Calculated properties

Formula & Symmetry & System & experiment & Theory & Remark & Atomic volume [Å3/atom] \\
\hline
rhombohedral NiCu4Al2 & R-3m, No. 166 & +1.6% axial strain in the [11-20] direction & - & r2SCAN & - & 12.3 \\
tetragonal NaCa2GaO4 & I-42m, No. 121 & - & - & r2SCAN & - & 14.7 \\
orthorhombic MnFe3PtNi & Pmm2, No. 25 & - & - & LDA & doubtful & 11.1 \\
C10F8 & P21/c & - & volume = 11.76 Å³/atom (100 K, diffraction) & HSE06+D3(BJ) & - & 12.8 \\
Co2NiCu & P21/m & - & - & r2SCAN & - & 10.9 \\
orthorhombic Hf3GeO & Cmcm, No. 63 & +2.4% axial strain in the [100] direction & - & PBEsol & - & 16.0 \\
monoclinic C2H9N4O4P & Cc, No. 9 & - & volume = 9.31 Å³/atom (293 K, diffraction) & rVV10 & doubtful: the cell isn't fully relaxed & 9.0 \\
orthorhombic BiNbO4 & Cmc21, No. 36 & - & BiNbO4 (P-1): volume = 13.55 Å³/atom (diffraction) & PBEsol & - & 13.7 \\
monoclinic Ag7Cu & C2/m, No. 12 & - & - & PBEsol & - & 16.0 \\
L12 ScIr3 & Pm-3m & - & - & HISS & - & 14.8 \\
trigonal InAl5As3P3 & P3m1, No. 156 & P = 1.5 GPa & - & PBEsol & - & 22.0 \\
cubic WAlF6 & Fm-3m, No. 225 & - & - & PBEsol & - & 14.3 \\
monoclinic C6H4S4 & P21/c, No. 14 & - & volume = 13.96 Å³/atom (150 K, diffraction) & r2SCAN+D3(BJ) & - & 13.6 \\
trigonal Ni2PtAl3 & P3m1, No. 156 & - & - & mBEEF & - & 13.2 \\
orthorhombic Cu2CdGeSe2Te2 & Fmm2, No. 42 & -0.8% axial strain in the [100] direction & - & BEEF-vdW & - & 27.4 \\
Cs2OsCl2Br4 & I4/mmm & - & - & SevenNet-0 (machine-learned potential) & - & 36.4 \\
monoclinic C6Cl2N2S4 & P21/c, No. 14 & (001) biaxial strain, ε = -1.2% & unstrained C6Cl2N2S4 (P21/c): volume = 16.90 Å³/atom (293 K, diffraction) & r2SCAN+D3(BJ) & - & 16.3 \\
monoclinic InAl2As3 & Cm, No. 8 & Imm2-type ordering & - & GFN1-xTB (tight binding) & - & 22.8 \\
Fe3Ni7 & C2/m & - & - & PBEsol & - & 10.7 \\
MgCuSb & P63/mmc & - & MgCuSb (F-43m): volume = 19.55 Å³/atom (diffraction) & vdW-DF-cx & - & 20.3 \\
orthorhombic TaPt6Pb & Amm2, No. 38 & (100) biaxial strain, ε = -1% & - & r2SCAN & - & 16.4 \\
GeSi5 & C222 & +3% biaxial strain in the (001) plane & - & MACE-MPA-0 (machine-learned potential) & - & 21.5 \\
rhombohedral CdAl4P4Se & R3m, No. 160 & - & - & r2SCAN & - & 21.8 \\
rhombohedral LaYO3 & R-3, No. 148 & - & - & SCAN+rVV10 & - & 15.8 \\
orthorhombic W4IrPt3 & Fmm2, No. 42 & - & - & PBEsol & - & 15.0 \\
orthorhombic SiSe2 & Ibam, No. 72 & P = 2 GPa & SiSe2 (Ibam) at ambient pressure: volume = 28.25 Å³/atom (diffraction) & PET-OMat-S+D3(BJ) (machine-learned potential) & - & 24.2 \\
Ir2Ni4Sn2C & P4/mmm & - & - & LDA & - & 12.5 \\
Mn5Si3-type Y5Si3 & - & - & - & SevenNet-0 (machine-learned potential) & - & 24.7 \\
cubic Ta3MoC4 & Pm-3m, No. 221 & - & - & HSE06 & - & 10.8 \\
cubic Zn4GeSb3 & Pm-3m, No. 221 & - & - & PET-OMAD-S (machine-learned potential) & - & 20.9 \\
trigonal BaLuP2O8 & P-3m1, No. 164 & (0001) biaxial strain, ε = -1% & - & HSE06 & - & 15.7 \\
cubic Sr2PdAg & Fm-3m, No. 225 & - & - & MACE-MPA-0 (machine-learned potential) & - & 28.2 \\